First-principles data

Sn$_2$GeSiO$_8$ (space group I-4, tetragonal) | HSE06@PBE | theoretical width of the largest electronic gap close to E$_F$: 2.980 eV | theoretical energy gap between occupied and unoccupied states: 2.980 eV
CdAs$_2$ (space group I4$_1$22, tetragonal) | DFT (LDA) | theoretical width of the largest electronic gap close to E$_F$: 0.311 eV | theoretical energy gap between occupied and unoccupied states: 0.311 eV; vs experimental value: band gap = 0.99 eV (300 K, optical absorption)
GeSi2N4 (space group R3m) | mBJ | theoretical width of the largest electronic gap close to E$_F$: 3.979 eV | theoretical energy gap between occupied and unoccupied states: 3.979 eV
Cd$_3$S$_2$Se (space group P3m1, trigonal) | PBE+D3 | theoretical width of the largest electronic gap close to E$_F$: 0.683 eV | theoretical energy gap between occupied and unoccupied states: 0.683 eV
Cd5ZnS2Se4 (space group P3m1), neutral Zn interstitial, 36-atom cell | DFT (PBE) (remark: doubtful) | theoretical width of the largest electronic gap close to E$_F$: 0.357 eV | theoretical energy gap between occupied and unoccupied states: 0.357 eV
Ba$_2$LaSbO$_6$ (space group R-3, rhombohedral), P dopant on an O site (P$_{O}$), substitution level 1/24 | B3LYP | theoretical width of the largest electronic gap close to E$_F$: 2.029 eV | theoretical energy gap between occupied and unoccupied states: 1.918 eV | net spin magnetic moment per cell: 1 μB | maximum site-projected spin moment: 0.343 μB
pyrite-type CdS$_2$ (space group Pa-3, cubic), Cl dopant on a S site (Cl$_{S}$), dopant: Cl, 12.5% | PBE0 | theoretical width of the largest electronic gap close to E$_F$: 1.571 eV | theoretical energy gap between occupied and unoccupied states: 1.187 eV | net spin magnetic moment per cell: 1 μB | maximum site-projected spin moment: 0.539 μB
Ge3Si7 (space group Cm), Bi substituting for Ge (site 1 of 3), 1 in 9 | GFN1-xTB (tight binding) | theoretical width of the largest electronic gap close to E$_F$: 0.388 eV | theoretical energy gap between occupied and unoccupied states: 0.000 eV; vs experimental value: Si0.7Ge0.3 (alloy, amorphous): optical gap = 1.5 eV (film, hydrogenated (a-SiGe:H), Tauc plot)
GaAl$_2$As$_3$ (space group Imm2, orthorhombic), P dopant on an As site (P$_{As}$) (next to 2 Al and 2 Ga), substitution level 1/15 | HSE06@PBE | theoretical width of the largest electronic gap close to E$_F$: 2.079 eV | theoretical energy gap between occupied and unoccupied states: 2.079 eV
Y2TaNbO8 (space group P1), P substituting for O (site 3 of 8), 1 in 16 | PW91 | theoretical width of the largest electronic gap close to E$_F$: 1.007 eV
InGa$_3$As$_4$ (space group P-4m2, tetragonal) | BLYP | theoretical width of the largest electronic gap close to E$_F$: 0.272 eV | theoretical energy gap between occupied and unoccupied states: 0.272 eV; vs experimental value: In0.25Ga0.75As (alloy, F-43m): band gap = 1.18 eV (film, strained on GaAs, optical measurement)
Zn3CdSe4 (space group P-43m) | PBE+D3(BJ) | theoretical width of the largest electronic gap close to E$_F$: 0.912 eV | theoretical energy gap between occupied and unoccupied states: 0.912 eV; vs experimental value: Zn3CdSe4 (alloy, F-43m): band gap = 2.46 eV (film, 15 K, photoluminescence)
HfSnGe$_2$O$_8$ (space group Cmm2, orthorhombic), neutral Hf on the Ge site (Hf$_{Ge}$) (site 2 of 2), 24-atom supercell | HSE06@PBE | theoretical width of the largest electronic gap close to E$_F$: 4.234 eV | theoretical energy gap between occupied and unoccupied states: 4.234 eV
KLaTi$_2$O$_6$ (space group P4/mmm, tetragonal), neutral vacant O site (Va$_{O}$) (site 2 of 3), 40-atom supercell | DFT (LDA) | theoretical width of the largest electronic gap close to E$_F$: 2.248 eV | theoretical energy gap between occupied and unoccupied states: 0.000 eV
GaAl5N6 (space group P31m) | HSE06@PBE | theoretical width of the largest electronic gap close to E$_F$: 4.947 eV | theoretical energy gap between occupied and unoccupied states: 4.947 eV
CdMgTe$_2$ (space group P3m1, trigonal) | DFT (PBEsol) | theoretical width of the largest electronic gap close to E$_F$: 1.288 eV | theoretical energy gap between occupied and unoccupied states: 1.288 eV
Na$_3$ZrF$_8$ (space group Cmcm, orthorhombic), neutral vacant F site (Va$_{F}$) (next to 1 Na and 1 Zr), 24-atom supercell | DFT (PBE) | theoretical width of the largest electronic gap close to E$_F$: 4.813 eV | theoretical energy gap between occupied and unoccupied states: 0.112 eV
InGaSSe (space group P-6m2), Sb substituting for Se, 1 in 8 | hybrid DFT (HSE06) (remark: doubtful: the moment doesn't fit the electron count, so bands are partly filled on this k-mesh) | theoretical width of the largest electronic gap close to E$_F$: 0.611 eV | theoretical energy gap between occupied and unoccupied states: 0.000 eV | net spin magnetic moment per cell: 0.500 μB | maximum site-projected spin moment: 0.123 μB
HfGeZrTiO$_8$ (space group C2, monoclinic) | PBE0 | theoretical width of the largest electronic gap close to E$_F$: 5.641 eV | theoretical energy gap between occupied and unoccupied states: 5.641 eV
Zn$_2$InAl$_3$O$_8$ (space group Cm, monoclinic), neutral Zn self-interstitial (Zn$_{i}$), 28-atom supercell | r2SCANh | theoretical width of the largest electronic gap close to E$_F$: 1.882 eV | theoretical energy gap between occupied and unoccupied states: 1.753 eV
Sr$_3$HfTi$_2$O$_9$ (space group P-3m1, trigonal), Bi dopant on a Ti site (Bi$_{Ti}$), substitution level 1/4 | DFT (PBEsol) | theoretical width of the largest electronic gap close to E$_F$: 1.149 eV | theoretical energy gap between occupied and unoccupied states: 0.000 eV
InGa$_2$BP$_4$ (space group Pmm2, orthorhombic) | rSCAN | theoretical width of the largest electronic gap close to E$_F$: 0.691 eV | theoretical energy gap between occupied and unoccupied states: 0.691 eV
Cd$_4$SSe$_2$Te (space group P3m1, trigonal), neutral vacant Se site (Va$_{Se}$) (site 2 of 2), 32-atom supercell | PBE0 | theoretical width of the largest electronic gap close to E$_F$: 1.981 eV | theoretical energy gap between occupied and unoccupied states: 1.981 eV
matlockite-type BaFCl (space group P4/nmm, tetragonal), O dopant on a F site (O$_{F}$), dopant: O, 25% | DFT (r2SCAN) | theoretical width of the largest electronic gap close to E$_F$: 3.918 eV | theoretical energy gap between occupied and unoccupied states: 1.550 eV
NiBi$_2$TiS$_6$ (space group R3, rhombohedral) | hybrid DFT (HSE06) (remark: not the ground state) | theoretical width of the largest electronic gap close to E$_F$: 1.330 eV | theoretical energy gap between occupied and unoccupied states: 1.330 eV | maximum site-projected spin moment: 1.512 μB
MgPb$_3$O$_4$ (space group P4mm, tetragonal), Sb dopant on a Pb site (Sb$_{Pb}$) (site 3 of 3), substitution level 1/12 | DFT (LDA) | theoretical width of the largest electronic gap close to E$_F$: 1.572 eV | theoretical energy gap between occupied and unoccupied states: 0.000 eV
thortveitite-type Mg2As2O7 (space group C2/m), P substituting for As, 1 in 6 | DFT (PBE) | theoretical width of the largest electronic gap close to E$_F$: 3.380 eV | theoretical energy gap between occupied and unoccupied states: 3.380 eV
BiSbN$_2$F$_2$ (space group C2/c, monoclinic) | HSE06@PBE | theoretical width of the largest electronic gap close to E$_F$: 2.738 eV | theoretical energy gap between occupied and unoccupied states: 2.738 eV
Ga$_5$AlP$_6$ (space group P3m1, trigonal), Sn dopant on a Ga site (Sn$_{Ga}$) (site 3 of 5), dopant: Sn, 6.67% | DFT (r2SCAN) (remark: doubtful) | theoretical width of the largest electronic gap close to E$_F$: 1.712 eV
alpha-cristobalite SiO$_2$ (space group P4$_3$2$_1$2, tetragonal), neutral vacant Si site (Va$_{Si}$), 24-atom supercell | PBE0@PBE | theoretical width of the largest electronic gap close to E$_F$: 3.492 eV | theoretical energy gap between occupied and unoccupied states: 3.249 eV | net spin magnetic moment per cell: 4 μB | maximum site-projected spin moment: 0.571 μB; vs experimental value: undoped SiO2 (quartz, P3121): band gap = 9.0 eV (approximate)
GaAl5P6 (space group C222), neutral P interstitial, 24-atom cell | hybrid DFT (HSE06) (remark: doubtful) | theoretical width of the largest electronic gap close to E$_F$: 0.366 eV | net spin magnetic moment per cell: 0.498 μB | maximum site-projected spin moment: 0.082 μB
SiCO4 (space group C2221), B substituting for C, 1 in 4 | DFT (PBEsol) | theoretical width of the largest electronic gap close to E$_F$: 6.296 eV | theoretical energy gap between occupied and unoccupied states: 0.000 eV